DFT results

Ag2 Ge1 Hg1 Se2 Te2 [C2, monoclinic]; r²SCAN+rVV10; volume 28.8 Å³ per atom
black orthorhombic cesium lead iodide; r²SCAN+rVV10; volume 46.7 Å³ per atom [experimental value: volume = 44.51 Å³/atom (295 K, diffraction)]
AgSeO4 [C2/c]; r²SCAN; volume 15.5 Å³ per atom
bismuth chloride (BiCl3) [Pnma, orthorhombic], without spin polarization; r²SCAN+rVV10; volume 26.0 Å³ per atom [experimental value: BiCl3 (Pna21): volume = 27.58 Å³/atom (diffraction)]
AgCuAl2Te4 [I-4]; r²SCAN; volume 29.0 Å³ per atom
La3FeO6 [Cmc21]; r²SCANh; volume 15.8 Å³ per atom
In2 Rb3 Sb2 [Immm, orthorhombic]; r²SCAN+rVV10; volume 40.6 Å³ per atom
Li2 Se3 Si1 [Cmc21, orthorhombic]; r²SCAN+D4; volume 22.7 Å³ per atom
As1 Bi1 S3 [P21/c, monoclinic]; HSE06+D3; volume 22.5 Å³ per atom
3R-calcium disilicide [R-3m, rhombohedral]; rev-vdW-DF2; volume 22.2 Å³ per atom [experimental value: CaSi2 (P-3m1): volume = 22.25 Å³/atom (diffraction)]
Bi3Se4Br [C2/m]; r²SCAN+rVV10; volume 28.8 Å³ per atom
SmTmO3 [Pnma]; PBE0; volume 14.0 Å³ per atom
Bi4 S1 Te5 [Cm, monoclinic]; HSE06+D3; volume 31.2 Å³ per atom
vanadium monoxide (VO) [Pmmn, orthorhombic]; r²SCAN+U; volume 10.0 Å³ per atom [experimental value: VO (Fm-3m): volume = 8.74 Å³/atom (diffraction)]
O4 Sr2 V1 [I4/mmm, tetragonal]; r²SCAN; volume 13.1 Å³ per atom
Ni3 Ti5 [Cmcm, orthorhombic]; r²SCAN; volume 14.5 Å³ per atom